DFT results

compound & symmetry & system & functional & remark & result & experimental value \\
\hline
orthorhombic antimony phosphate (SbPO$_{4}$) & Cmcm & - & HSE06 hybrid DFT & doubtful & directionally averaged hole effective mass (harmonic mean) 0.634 m₀ & - \\
tetragonal Al1 Mo1 Nb4 & P4/mmm & - & r2SCAN meta-GGA & - & atomic volume 17 Å^3/atom & - \\
Ir4P4Te3S & R3 & - & r2SCAN meta-GGA & - & ΔE$_{f}$ -0.6 eV per atom & - \\
orthorhombic Ge3 O8 Ti1 & Pmmm & - & WC & - & atomic volume 10 Å^3/atom & - \\
hexagonal diamond silicon & - & +3% (10$\bar{1}$0) biaxial strain & GGA-PBEsol & - & atomic volume 21 Å^3/atom & unstrained Si (Fd-3m): volume = 20.02 Å³/atom (298 K, diffraction) \\
tetragonal ordered KI$_{0.25}$Cl$_{0.25}$Br$_{0.5}$ & I$\bar{4}$ & - & GGA-PBEsol & - & ΔE$_{f}$ -1.7 eV per atom & - \\
tetragonal Al3 Rh1 Ru2 & P4/mmm & - & r²SCAN-L & - & atomic volume 13 Å^3/atom & - \\
monoclinic Ga1 La1 Se2 & P2$_{1}$ & +1% (001) biaxial strain & MACE-MPA-0 (machine-learned potential) & without LO-TO splitting & maximum zone-center phonon frequency (no LO-TO splitting) 185 cm^-1 & - \\
monoclinic Mg1 Pb1 Se2 Te2 Zn2 & Cm & - & GGA-PBEsol & - & polycrystalline shear wave velocity 1.683 km s⁻¹; Debye temperature from elastic constants 188.6 K & - \\
Cu2CoCrO4 & C2/m & -1.2% biaxial strain in the (001) plane & GGA-PBEsol & - & maximum zone-centre vibrational frequency of the computational cell 717.1 cm^-1; maximum spin magnetic moment on a single atom 2.303 Bohr magnetons; strain energy 2.258 meV/atom; average in-plane normal stress (+ tensile, − compressive) -3.054 GPa & - \\
WCu2Al & P4/mmm & - & GGA-PBEsol & - & second-order elastic constant C$_{13}$ 162.4 GPa; second-order elastic constant C$_{33}$ 200.6 GPa; second-order elastic constant C$_{44}$ 152.9 GPa; isotropic Poisson ratio (VRH) 0.301; v$_{L}$ (polycrystal) 5.317 km s⁻¹; polycrystalline shear wave velocity 2.837 km s⁻¹ & - \\
orthorhombic B1 Pd2 & Pnnm & - & r2SCAN meta-GGA & - & unit cell dimension a 4.711 Å; lattice parameter b 5.136 Å; c 3.146 Å; density 9.758 g/cm^3; mean NN distance 2.110 Å; minimum first-shell distance around Pd 2.110 Å & a = 4.692, b = 5.127, c = 3.11 Å (diffraction, on the paper's own axes), density = 9.93 g/cm³ (orthorhombic, theoretical density) \\
MgAg2Zn3 & P6/mmm & - & GGA-PBEsol & - & frequency of the lowest Γ-point optical mode (negative values denote imaginary frequencies) -26.04 cm^-1 & - \\
rhombohedral Br6 In1 Li2 Rb1 & R$\bar{3}$ & - & PET-MAD-S 1.6 (machine-learned potential) & - & atomic volume 33 Å^3/atom & - \\
MgCd4O5 & I-4 & - & r2SCAN meta-GGA & - & directionally averaged hole effective mass (harmonic mean) 0.482 m₀ & - \\
orthorhombic Al1 As4 B1 In2 & Amm2 & at p = 2 GPa & r2SCAN meta-GGA & - & atomic volume 22 Å^3/atom & - \\
monoclinic Bi1 O6 Sr2 Ta1 & C2/m & - & r2SCAN meta-GGA & - & atomic volume 15 Å^3/atom & - \\
rhombohedral Pb1 S1 Se1 Sn1 & R3m & at p = 0.5 GPa & r2SCAN meta-GGA & doubtful: two programs disagree under PBEsol & c 41.58 Å & - \\
orthorhombic Cd5 Mg1 Te6 & C222 & - & r²SCAN+D3(BJ) & - & atomic volume 34 Å^3/atom & - \\
hexagonal As1 Fe3 Pt3 Sb2 & P$\bar{6}$ & using the Fe$_{3}$Ni$_{3}$Sb$_{2}$As cell parameters & r²SCAN-L & - & computed band gap E$_{g}$ 0.0 eV & - \\
tetragonal Nb1 Sc1 Si4 Zr4 & P4/m & - & WC & doubtful: it includes the strain energy of another functional's geometry & ΔE$_{f}$ -0.9 eV per atom & - \\
orthorhombic As1 Ca2 F1 & Pmmn & - & r2SCAN meta-GGA & - & atomic volume 22 Å^3/atom & - \\
tetragonal Ga1 Na1 Te2 & P$\bar{4}$m2 & - & HSE06 hybrid DFT & - & density 4.211 g/cm^3; mean NN distance 2.750 Å; unit cell dimension a 4.287 Å; c 7.465 Å; ⟨d$_{NN}$⟩ (Ga site, 4-fold coordination) 2.648 Å & - \\
TeO2 & P42/mbc & - & HSE06+D3(BJ) & - & ΔE$_{f}$ -0.9 eV per atom & TeO2 (P41212): formation enthalpy = -77.1 kcal/mol (298 K) \\
Au5Pd & P4/mmm & - & r2SCAN meta-GGA & - & frequency of the lowest Γ-point optical mode (negative values denote imaginary frequencies) 40.00 cm^-1 & - \\
rhombohedral ordered GeS$_{0.2}$Se$_{0.4}$Te$_{0.4}$ & R3m & +2% (0001) biaxial strain & rMGGAC & - & computed band gap E$_{g}$ 0.6 eV & - \\
orthorhombic Rh1 W3 & Immm & - & GGA-PBEsol & - & computed band gap E$_{g}$ 0.0 eV & - \\
tetragonal Cu2 Ni1 & I4/mmm & using the NiAu$_{2}$ cell parameters & PET-OMat-S (machine-learned potential) & - & frequency of the lowest Γ-point optical mode (negative values denote imaginary frequencies) 75.50 cm^-1 & - \\
trigonal Mg1 O6 Zn5 & P3m1 & - & N12 & - & ⟨ε$_{∞}$⟩ 3.941; polarization-averaged long-wavelength refractive index 1.985 & - \\
tetragonal In2 Pd1 Zn3 Zr2 & P$\bar{4}$m2 & - & SCAN+rVV10 & - & mean density of states in a window of roughly ±0.2 eV centred on E$_{F}$ 0.404 states/eV per atom & - \\
MgCdZn2S4 & I-42m & +1.5% uniaxial strain along [110] & DD-PBE0 & - & computed band gap E$_{g}$ 3.5 eV & - \\
monoclinic ordered Mg$_{0.75}$Zn$_{0.25}$O & C2/m & -1.5% (100) biaxial strain & r2SCAN meta-GGA & - & computed band gap E$_{g}$ 4.2 eV & - \\